Calculated properties

Crystal & Symmetry & System & Functional & Remark & Volume per atom [Å³/atom] & experimental value \\
\hline
MoPd4 & R-3m & -1.5% biaxial strain in the (0001) plane & r²SCAN & - & 15 & - \\
ZrMoCN & P-6 & - & MACE-MPA-0 (machine-learned potential) & - & 12 & - \\
tetragonal Ru$_3$ZnGe$_2$ & P4/mmm & - & MACE-MPA-0 (machine-learned potential) & - & 14 & - \\
monoclinic Cu$_2$Ge$_4$SbAs$_5$ & Cm & - & GGA-PBEsol & - & 23 & - \\
InGa2Al & Pmmm & - & SevenNet-l3i5 (machine-learned potential) & doubtful: it relaxed to a cell whose proportions differ from the given one's by over 8% & 21 & - \\
rhombohedral BaSrZnSi & R3m & - & DFT-LDA & - & 31 & - \\
rhombohedral Ta$_2$CoAl$_3$ & R-3m & 2.5 GPa & MACE-MPA-0 (machine-learned potential) & - & 15 & - \\
tetragonal Cu$_2$CdSnTe$_4$ & I-42m & - & GGA-PBEsol & - & 30 & - \\
tetragonal thallium fluoride & P4/nmm & - & r2SCAN+rVV10 & - & 20 & volume = 21.91 Å³/atom (diffraction) \\
hexagonal Nb$_4$GePN$_2$ & P-6m2 & - & r2SCAN-L & - & 14 & - \\
CsInBr2 & R-3m & +2.25% biaxial strain in the (0001) plane & r²SCAN & - & 43 & - \\
rhombohedral RbKO & R-3m & - & HSE & - & 24 & - \\